Calculated properties

[GW (G₀W₀@PBE)] GaInN₂ (space group P4̄m2): calculated band gap = 0.93 eV [observed: In0.5Ga0.5N (alloy, wurtzite, P63mc): band gap 1.75 eV (film, 295 K, optical absorption)]
[GW (G₀W₀@PBE)] Mo2S3Se (space group P3m1), +3.6% shear strain between [11-20] and [0001]: calculated band gap = 1.11 eV [observed: Mo2S3Se (alloy, P63/mmc): optical gap 1.79 eV (1 layer, photoluminescence)]